Computed values

Calculations on AuCd₂AlSe₄ [I4̄2m] with r2SCAN yield an electron effective mass m* of 0.09 mₑ.
Calculations on chalcopyrite silver indium telluride (+2.25% uniaxial strain along [110], other dimensions held) with DD-RSH-CAM yield a calculated E_g^dir of 1.039 eV. In the lab, unstrained AgInTe2 (I-42d) shows a smallest direct gap of 1.12 eV (300 K, absorption).
Calculations on Sr₄GeS₅ [I4/mmm] with r2SCAN yield a ΔE_f of -1.97 eV atom⁻¹.
Calculations on Po₃Se₂S₄ [P1] with r²SCAN+D3(BJ) yield a hole effective mass (harmonic mean over directions) of 0.277 mₑ, a maximum phonon frequency at Γ (simulation cell) of 435.4 cm^-1 and a ΔH_mix relative to PoSe₂ (C2/m) and PoS₂ (C2/m) of 6.804 meV atom⁻¹.
With HSE06, we obtain for MgGa2S3Se [P1] a calculated E_g^dir of 3.540 eV, a hole effective mass (harmonic mean over directions) of 0.634 mₑ, a G_VRH of 22.77 GPa, a Young's modulus (Voigt–Reuss–Hill average) of 57.52 GPa, a Poisson's ratio (Voigt–Reuss–Hill average) of 0.263 and an aggregate compressional wave velocity V_P of 4.527 km s⁻¹.
With PET-OMat-S (machine-learned potential), we obtain for W2IrNi [Pmm2] (+3% uniaxial strain along [100], other dimensions held) a strain-induced change in total energy of 18.30 meV atom⁻¹ and a σ (uniaxial, tension positive) of 12.92 GPa.
Calculations on RbBiTe₂ [R3̄m] with vdW-DF2 (remark: without LO-TO splitting) yield an ω_max(Γ) of 110 cm^-1.
With LDA, we obtain for ordered Ga₀.₇₅Al₀.₂₅As₀.₅Sb₀.₅ [R3m] (+1% uniaxial strain along [1-100]) a V/N of 25.2 Å³ per atom.
With r²SCANh, we obtain for ordered In₀.₅Ga₀.₅As₀.₂₅P₀.₇₅ [C2] a calculated E_gap of 1.73 eV.
With DSH, we obtain for Mg3ZnS4 [I-42m] a calculated E_gap of 5.10 eV.
Calculations on ordered Mg₀.₅Cd₀.₅Se [Cm] (at 1 GPa) with HSE06 yield a calculated E_gap of 2.49 eV.
Calculations on W₁₀CuAg [Immm] with HSE06 yield a calculated E_gap of 0.00 eV.
Calculations on Al₄SbN₃ [Cm] with MVS (remark: doubtful) yield an electronic density of states near the Fermi level (within about 0.4 eV) of 0.202 states/eV per atom.
Calculations on Al₂NP [P4̄m2] with HSE06 yield an electron effective mass m* of 0.33 mₑ.
With PBEsol, we obtain for NiMn [R-3m] a V/N of 10.3 Å³ per atom. When NiMn (P4/mmm) is measured, the volume is 11.89 Å³/atom (diffraction).
With PBEsol, we obtain for LaYMo₂N₆ [Pm] (-2.4% uniaxial strain along [001]) a lowest Γ-point phonon frequency excluding acoustic modes (imaginary reported as negative) of 44.42 cm^-1.
With r2SCAN, we obtain for ZrTa2C2 [Immm] a V/N of 13.9 Å³ per atom.
With optB86b-vdW, we obtain for HfAl2 [Cmmm] (remark: doubtful: it includes the strain energy of another functional's geometry) a ΔE_f of -0.43 eV atom⁻¹.
With r²SCAN+rVV10, we obtain for h-boron nitride (+3.6% shear strain between [11-20] and [0001]) an average nearest-neighbour interatomic distance of 1.444 Å, a shortest B nearest-neighbour distance of 1.444 Å and a largest B–ligand distance in the first coordination shell of 1.444 Å.
With PET-MAD-S 1.6 (machine-learned potential), we obtain for CsRbAuF₆ [Cm] (+3% biaxial strain in the (010) plane) a lowest Γ-point phonon frequency excluding acoustic modes (imaginary reported as negative) of 56.01 cm^-1.
With PBEsol, we obtain for SrSnN₂ [I4̄2d] (remark: doubtful) a total (electronic + ionic) dielectric constant of 15.9.
With PBEsol, we obtain for YSc2AlInN5 [Cm] a shear sound speed (polycrystalline) of 4.431 km s⁻¹ and a θ_D from elastic constants of 647.8 K.
Calculations on Mo₃Ge₂Si₄ [C222] with r2SCAN yield a V/N of 13.9 Å³ per atom.
With PBEsol, we obtain for InGa₃Al₂N₆ [Pmm2] a total (electronic + ionic) dielectric constant of 10.4.
With r2SCAN, we obtain for Na2LaO6I [R-3] (-2% biaxial strain in the (11-20) plane) a total (electronic + ionic) dielectric constant of 13.9.
With r2SCAN, we obtain for CoPt₂Al₄ [R3̄m] (-1.2% biaxial strain in the (0001) plane) an electronic density of states near the Fermi level (within about 0.2 eV) of 0.145 states/eV per atom, a strain-induced change in total energy of 4.482 meV atom⁻¹ and a mean biaxial stress (tension positive) of -4.141 GPa.
Calculations on MnRuAuAl [F4̄3m] with WC yield a net magnetic moment μ of 1.04 μ_B/atom.
Calculations on Cd₃Sn₂SeTe₄ [I4mm] with PBEsol yield a V/N of 27.7 Å³ per atom.
Calculations on BeHg₃S₂Te₂ [R3m] (on the lattice of BeCd3S2Te2) with r2SCAN yield an average nearest-neighbour interatomic distance of 2.448 Å and an average distance from the Hg site to its 4 nearest neighbors of 2.663 Å.
Calculations on ordered Ba₀.₇₅Ca₀.₂₅S [P4/mmm] with PBEsol yield an elastic constant C33 of 108.9 GPa, an elastic constant C44 of 19.72 GPa, a Poisson's ratio (Voigt–Reuss–Hill average) of 0.261, an aggregate compressional wave velocity V_P of 4.579 km s⁻¹, a shear sound speed (polycrystalline) of 2.605 km s⁻¹ and a θ_D from elastic constants of 278.3 K.
Calculations on AlB₄P₃As₂ [R3m] (at 1.5 GPa) with r2SCAN yield a lowest Γ-point phonon frequency excluding acoustic modes (imaginary reported as negative) of 91.54 cm^-1.
With PET-OMat-S (machine-learned potential), we obtain for gallium selenide [Pnnm] a ΔE_f of -0.50 eV atom⁻¹. Experimentally, GaSe (phase not stated) has a formation enthalpy of -0.759 eV/atom (298 K, combustion calorimetry).